First-principles data

Q: What does DFT-r2SCAN give for AgSn (P4/mmm)?
A: The density of states within about 0.2 eV of the Fermi energy is 0.337 states/eV per atom and the Fermi velocity averaged over the Fermi surface is 12.74 10⁵ m/s.

Q: What does DFT-PBEsol give for InBSb2 (P3m1)?
A: The density of states within about 0.2 eV of the Fermi energy is 0.260 states/eV per atom and the Fermi velocity averaged over the Fermi surface is 4.855 10⁵ m/s.

Experiment gives unstrained FePt (P4/mmm) an ordered moment of 2.8 μB (for Fe).
Q: What does AM05 give for FePt (iron platinum) (Pm-3m) (at the lattice parameters of FeNi)?
A: The density of states within about 0.2 eV of the Fermi energy is 1.449 states/eV per atom, the Fermi velocity averaged over the Fermi surface is 3.407 10⁵ m/s, the electron spin polarization in an energy window around E_F is -46.37 % and the maximum site-projected spin moment is 2.387 μB.

Task: estimate the DFT-r2SCAN result for InPtAgGa (F-43m) (remark: doubtful).
Answer: density of states within about 0.2 eV of the Fermi energy 0.289 states/eV per atom